First-principles data

We ran r²SCAN+D3(BJ) on aluminium nitride (P6₃/mmc, #194) and found that its K0 is 268 GPa. In experiments on AlN (P63mc), the bulk modulus is 200 GPa (polycrystal, ultrasonic). We ran DFT-PBE on MgSiAs2 (R-3m) (+3% biaxial strain in the (0001) plane, other dimensions held) and found that its min. optical phonon freq. at Γ (imag. as negative) is 100.6 cm-1. When Al1 Ba1 H1 Si1 (P3m1, #156) (ε_biax = +3% in the (10-10) plane, all other strains zero) is calculated with PET-OMAD-S+D3(BJ) (machine-learned potential), the min. optical phonon freq. at Γ (imag. as negative) is 134.8 cm-1. When Sr2ZrTiO6 (P4/mmm) is calculated with DFT-PBEsol, the calculated electronic band gap is 2.37 eV. When lanthanum hexaboride (Pm-3m, #221) (same cell size and shape as YB₆) is calculated with SevenNet-l3i5 (machine-learned potential), the longitudinal wave speed cL in a polycrystal is 8.144 km s⁻¹, the isotropic aggregate VS is 4.312 km s⁻¹ and the Debye temperature ΘD from the average sound velocity is 669.3 K. As measured, unstrained LaB6 (Pm-3m) has a Debye temperature of 438 K (calorimetric). When Bi2 Ge1 Se2 Te2 (I-4m2, #119) is calculated with DFT-PBE, the formation enthalpy is -0.12 eV/atom. We ran DFT-PBE on As1 Ga1 In7 Sb7 (R3m, #160) (+2.4% [0001] uniaxial strain) and found that its mean transverse strain ε_trans is -0.499 %. We ran DFT-PBE on ReO3-type molybdic oxide (Pm-3m, #221) (same cell size and shape as OsO₃) (remark: doubtful) and found that its elastic stiffness constant C11 is 612.1 GPa, its Hill-averaged Poisson ratio is 0.293 and its longitudinal wave speed cL in a polycrystal is 9.483 km s⁻¹. We ran DFT (LDA) on LiAuTe (lithium gold telluride) (Fddd, #70) (remark: doubtful: it includes the strain energy of another functional's geometry) and found that its formation enthalpy is -0.27 eV/atom. We ran DFT-PBEsol on barium zinc fluoride (R-3m, #166) and found that its V/N is 14.9 Å3/atom. In the lab, BaZnF4 (Cmc21) shows a volume of 14.93 Å³/atom (290 K, diffraction). When Cl2 Mo1 Sb2 Ta1 (P-6m2, #187) is calculated with WC, the DOS near EF (about ±0.2 eV) is 0.589 states/eV per atom. When silver bismuth diselenide (P4/mmm, #123) is calculated with DFT-PBE, the formation enthalpy is -0.17 eV/atom. In experiments on AgBiSe2 (P-3m1), the formation enthalpy is -94.1 kJ/mol, or -0.244 eV/atom (298 K, EMF). When Mg₆HgTe₇ (magnesium mercury telluride) (R3m, #160) is calculated with PET-OMAD-S (machine-learned potential), the K0 is 40 GPa. When Pb₂HfSnO₆ (lead hafnium tin oxide) (P4mm, #99) is calculated with DFT-r2SCAN, the reciprocal of the direction-averaged inverse hole effective mass is 0.688 m0. When ordered Si₀.₅Ge₀.₂₅Sn₀.₂₅ (Cm, #8) is calculated with DFT-PBEsol, the shortest Ge nearest-neighbour distance is 2.393 angstrom and the longest Ge–X distance (X = first-shell neighbor) is 2.649 angstrom. When Zr₃WRu₂Si₃ (zirconium tungsten ruthenium silicide) (Amm2, #38) (-1.5% (001) biaxial strain) is calculated with DFT-PBE, the calculated electronic band gap is 0.00 eV.